Simulation summary

PET-OMat-S (machine-learned potential) gives the Nd-Au-Ga-Bi compound Nd2Au2GaBi in P-6m2 a shear modulus (Hill average) of 31.60 GPa, a Young's modulus (Hill average) of 81.87 GPa, an elastic constant C11 of 135.7 GPa, an elastic constant C12 of 67.65 GPa, an elastic constant C13 of 43.58 GPa and an elastic constant C33 of 68.75 GPa.
PBE gives the Ag-Al compound AgAl in P-6m2 a volume of 16.9 Å³/atom. Experimentally, AgAl (R-3m) has a volume of 17.18 Å³/atom (diffraction).